Computed values

[r2SCAN meta-GGA] cubic cerium hexaboride (CeB6) (Pm-3m): density = 4.84 g cm⁻³, decomposition energy (negative if stable) = -72 meV per atom, energy of cohesion = 6.46 eV/atom, N(EF) = 0.34 per eV per atom; vs expt.: density 4.87 g/cm³ (cubic)
[GGA-PBE] orthorhombic KNd2CuSe4 (Cmcm): density = 5.25 g cm⁻³, decomposition energy (negative if stable) = -14 meV per atom
[r2SCAN meta-GGA] rhombohedral Sr2Mn3O8 (R-3m) (remark: the magnetic order is undecided): total magnetic moment per atom = 0.00 μB per atom
[r2SCAN meta-GGA] monoclinic UBN2 (P21/m): calculated electronic band gap = 0.00 eV
[DD-r2SCANH] normal spinel magnesium orthotitanate (Fd-3m): minimum direct energy gap less the fundamental gap with the dielectric-dependent hybrid DD-r²SCANH = 0.00 eV
[a learned potential, harmonic, on a structure that the potential relaxed and DFT didn't] orthorhombic cesium cadmium bromide (CsCdBr3) (Pnma): lowest zone-center optical phonon frequency (MLIP, imaginary shown as negative) = 23 cm^-1, MLIP highest zone-center phonon frequency without the non-analytical correction = 184 cm^-1, lowest cell-doubling zone-boundary phonon frequency (MLIP, imaginary modes shown as negative) = 14 cm^-1, imaginary soft-mode frequency from an ML potential (most negative value, 0 if none) = 0 cm^-1, MLIP maximum phonon frequency = 189 cm^-1, average vibrational frequency calculated with a machine-learned force field = 89 cm^-1
[r2SCAN meta-GGA] monoclinic MnOsN2 (Pc): density = 10.28 g cm⁻³, decomposition energy (negative if stable) = 319 meV per atom, energy of cohesion = 5.21 eV/atom, N(EF) = 0.24 per eV per atom
[r2SCAN+D4] monoclinic WMo2Se6 (Cm): average volume per atom = 20.9 Å3/atom
[r2SCAN meta-GGA] triclinic KWSbO6 (P-1): total magnetic moment per atom = 0.00 μB per atom
[HSE06 hybrid DFT] hexagonal Mg3SbN (P63/mmc): calculated electronic band gap = 0.45 eV; vs expt.: Mg3SbN (Pm-3m): smallest direct gap 1.3 eV (film, 295 K, optical absorption onset)
[r2SCAN meta-GGA] rhombohedral CaY3H6 (R-3m): enthalpy of formation = -0.67 eV/atom
[r2SCAN meta-GGA] tetragonal AgTeAt (P41): enthalpy of formation = -0.10 eV/atom
[PBEsol with ACBN0's U's] pyrochlore Tl2Mn2O7: mean Hubbard parameter U for the p states of the most electronegative anion (ACBN0) = 6.8 eV
[r2SCAN+rVV10] monoclinic Ti2N2ClF (P21/m): rigidity modulus = 36 GPa, modulus of elasticity in tension = 87 GPa
[r2SCAN meta-GGA] tetragonal La3Y4Th4 (I4/mmm): total magnetic moment per atom = 0.00 μB per atom
[GGA-PBE] tetragonal KBaVS4 (I-4): density = 2.81 g cm⁻³, decomposition energy (negative if stable) = 69 meV per atom, energy of cohesion = 4.19 eV/atom